When Ti4O5 (I4/m) is calculated with r2SCAN+U, the formation energy is -2.90 eV per atom.
When Al2PN (P-3m1) is calculated with r2SCAN meta-GGA, the formation energy is -0.80 eV per atom.
We ran r2SCAN+rVV10 on Sn2Te5 (C2/m) and found that its formation energy is -0.09 eV per atom.
When LaB3O6 (C2/c) is calculated with r2SCAN meta-GGA, the formation energy is -2.98 eV per atom.
We ran r2SCAN+rVV10 on Sn3Se4 (R-3m) and found that its formation energy is -0.42 eV per atom.
When Mn12Ge5 (#87) is calculated with r2SCAN meta-GGA, the formation energy is -0.13 eV per atom.
We ran r2SCAN+rVV10 on C15 HfW2 (#227) and found that its formation energy is -0.16 eV per atom.
When Zr4AuIn3 (#123) is calculated with r2SCAN+rVV10, the formation energy is -0.48 eV per atom.
When cubic pyrochlore Ca2Nb2O7 is calculated with r2SCAN meta-GGA, the formation energy is -3.16 eV per atom. In the lab, Ca2Nb2O7 (P21) shows a formation enthalpy of -3346 kJ/mol (298.15 K).
When Ba2YPaO6 (Fm-3m) is calculated with r2SCAN meta-GGA, the formation energy is -3.62 eV per atom.
When Mn3Fe4V6O24 (#2) is calculated with r2SCAN+U, the formation energy is -2.17 eV per atom.
When Sn3Te4 (#221) is calculated with HSE06 hybrid DFT, the formation energy is -0.06 eV per atom.